Within DFT (r2SCAN), the yttrium palladium germanide Y$_2$PdGe$_3$ (space group No. 191) is found to have an E$_{form}$ of -0.9 eV/atom.
The (101) surface of TiO2 (space group I-42d) was studied in DFT (r2SCAN), where its valence band maximum below the vacuum level equals 7.2 eV. In experiments on TiO2 (I41/amd), the ionisation energy is 8.07 eV ((101) face, photoelectron spectroscopy).
Within r2SCAN+rVV10, the cobalt hafnium sulfide CoHfS$_3$ (space group No. 156) is found to have a calculated band gap E$_g$ of 0.0 eV.
Within r2SCAN+rVV10, AlCrFeScTe$_6$ (space group No. 11) is found to have a volume per atom of 30 A^3/atom.
the cobalt tin oxide CoSnO$_3$ (space group No. 186) was studied in r2SCAN+U, where its E$_{form}$ equals -1.5 eV/atom.
Within r2SCAN+U, the copper nickel chromium oxide CuNi$_2$CrO$_6$ (space group No. 146) is found to have a volume per atom of 9 A^3/atom.
the copper molybdenum oxide CuMoO$_4$ (space group No. 63) was studied in r2SCAN+U, where its E$_{form}$ equals -1.5 eV/atom. Experimentally, CuMoO4 (P-1) has a formation enthalpy of -225 kcal/mol (298 K).
Within r2SCAN+rVV10, the bismuth tin telluride Bi$_2$Sn$_2$Te$_5$ (space group No. 164) is found to have an E$_{form}$ of -0.3 eV/atom.
Within hybrid DFT (HSE06), Na2BaTc2O3(PO4)2 (space group R32) is found to have a volume per atom of 13 A^3/atom.
Within DFT (r2SCAN), CsSr4YAs4 (space group P63/mmc) is found to have a volume per atom of 37 A^3/atom.
Within r2SCAN+U+rVV10, V2WO7 (space group P21/c) is found to have an E$_{hull}$ (compound itself excluded from the hull) of 25 meV per atom.
BBe$_2$NO$_6$ (space group No. 40) was studied in r2SCAN+rVV10, where its B$_0$ equals 90 GPa.
Within DFT (r2SCAN), the calcium silver telluride CaAgTe$_2$ (space group No. 1) is found to have a volume per atom of 30 A^3/atom.
Within DFT (r2SCAN), the copper scandium oxide Cu$_5$ScO$_4$ (space group No. 123) is found to have an E$_{form}$ of -1.1 eV/atom.
Within r2SCAN+rVV10, the zirconium tin oxide Zr$_2$SnO$_5$ (space group No. 62) is found to have a calculated band gap E$_g$ of 1.9 eV.
B20 CoSi was studied in DFT (PBEsol), where its rigidity modulus equals 128 GPa and its Young's modulus of elasticity equals 326 GPa.
PdTe2 (space group Pa-3) was studied in DFT (r2SCAN), where its calculated band gap E$_g$ equals 0.0 eV. In the lab, PdTe2 (P-3m1) shows a band gap of 0 eV (a metal, no gap).
the iron aluminum rhodium oxide FeAlRh$_2$O$_6$ (space group No. 187) was studied in r2SCAN+U, where its B$_0$ equals 226 GPa.
Within r2SCAN+rVV10, the platinum titanium telluride PtTi$_2$Te$_4$ (space group No. 143) is found to have an E$_{form}$ of -0.7 eV/atom.
the copper molybdenum oxide CuMoO$_2$ (space group No. 166) was studied in r2SCANh, where its calculated band gap E$_g$ equals 0.0 eV.
Within derived from r2SCAN and from AFQMC on cohesion (with the RPA's size correction), Be2AlO2N (space group R3m) is found to have an AFQMC cohesive energy density of 0.805 eV/Å³.
Within r2SCAN+U, Cs$_2$FFeI$_5$Pb (space group No. 8) is found to have a calculated smallest direct gap of 2.37 eV.
the scandium indium oxide ScIn$_5$O$_4$ (space group No. 164) was studied in DFT (r2SCAN), where its volume per atom equals 18 A^3/atom.
Within ab initio molecular dynamics (r2SCAN, at a learned potential's melting point), Ba3Cu3Ge20 (space group Pm-3n) (temperature: melting, phases: both) is found to have a V$_{solid}$ at the calculated melting point T$_m$ (ab initio MD) of 23.89 A^3/atom.